Ca2ZnCdO4 (space group P-42m) by MACE-MPA-0 (machine-learned potential) (remark: doubtful: the cell and its end members may not have kept one structure) => alloy formation enthalpy from the P-43m parent compounds ZnCd3O4 and Ca3ZnO4 -16.64 meV atom⁻¹
arsenic tritelluride (As2Te3) (space group C2/m) by PBE+D3(BJ) => average interlayer spacing 6.990 Å
HfPtS2Se2 (space group Pm), two-dimensional (2D) nanosheet, 1-layer-thick film by LDA (remark: doubtful) => E_vac − E_CBM 5.0 eV
TaMoCN(11-20) slab (space group P-6m2), film thickness 10.8 Å by PBEsol => nearest-neighbor distance averaged over all atoms 2.044 Å, film thickness measured between the outermost atomic centers 9.810 Å, shortest nearest-neighbor distance 1.995 Å
HfSiC2 (space group R3m), neutral F interstitial, 28-atom cell by PBEsol => maximum host-atom displacement 0.091 Å
Sn2SSe (space group Pmc21), two-dimensional (2D) nanosheet, 2 layers thick by HSE06@PBE (remark: doubtful) => ionization potential (IP) 4.7 eV
lithium bismuthate (LiBiO3) (space group R-3c), (11-20) facet, film thickness 5.4 Å by PBEsol => nearest-neighbor distance averaged over all atoms 1.997 Å, film thickness measured between the outermost atomic centers 4.609 Å, shortest nearest-neighbor distance 1.925 Å
BiSbSeTe2 (space group Cm) by PBE+D3 => formation energy per atom -0.3 eV atom⁻¹
GeSi2N4 (space group I-42d), neutral interstitial lithium atom (Li_{i}), simulation box of 28 atoms by PBEsol => calculated maximum gap around the Fermi energy 2.756 eV, calculated occupied-unoccupied gap 0.000 eV
Heusler MnNi2Sb (space group Fm-3m) by PET-OMat-S (machine-learned potential) => V/N 14 Å³ per atom; vs lab value: volume 13.50 Å³/atom (diffraction)
sodium tetrasulfide (NaS2) (space group I-42d), (110) facet, film thickness 10.3 Å by PBE => surface energy 0.2 J/m²
wurtzite AlN (space group P63mc), (10-10) surface, 13.6 Å film by optB86b-vdW => ionization potential (IP) 5.8 eV; vs lab value: AlN (P63mc): ionisation energy 9.5 eV (air-exposed epitaxial film, unchanged after sputter and anneal, synchrotron ARUPS)
LuInO3(0001) slab (space group R-3), film thickness 9.8 Å by r2SCAN => E_vac − E_CBM 1.3 eV
wurtzite boron phosphide(10-10) slab (space group P63mc), film thickness 5.5 Å by LDA (remark: doubtful: it includes the strain energy of another functional's geometry) => surface energy 1.7 J/m²
TaNbW2Se8 (space group Pmm2), arsenic dopant on a selenium site (AsSe) (site 3 of 4), 1 of 16 replaced by r2SCAN+D3(BJ) => unit cell dimension a 3.381 Å, b lattice parameter 12.94 Å, lattice constant c 5.841 Å, average bond length at the dopant site (3 nearest neighbors) 2.554 Å, atomic volume change ΔΩ/Ω0 -0.124 %
LiSbO2 (space group P4mm) by rev-vdW-DF2 => average electron effective mass 0.89 m0
La2Pt3AuSn2Si2 (space group C2) by PBE => density of electronic states g(E) within roughly 0.4 eV on either side of the Fermi level 0.483 states/eV per atom
In2SeS (space group R3m) by r2SCAN+rVV10 => V/N 28 Å³ per atom
BiSb3S3Te3 (space group Cm) by SevenNet-0+D3(BJ) (machine-learned potential) (remark: without LO-TO splitting) => highest phonon wavenumber at q = 0 (without LO–TO splitting) 232 1/cm
Hf2ZrMoC4 (space group C2/m) by PBE => shortest nearest-neighbor distance 2.244 Å
HfO2 (space group Pca21), (100) surface, 10.5 Å film by PBE0@PBE => ionization potential (IP) 8.7 eV
GaAl3B2As4P2 (space group Cm) by PBE => average electron effective mass 0.28 m0
ZrSnTe (space group P4/nmm), neutral tin monovacancy (VSn), simulation box of 24 atoms by RPBE => density of electronic states g(E) within roughly 0.4 eV on either side of the Fermi level 0.380 states/eV per atom
matlockite-type BaFCl(100) slab (space group P4/nmm), film thickness 6.6 Å by PBE => surface energy 0.4 J/m²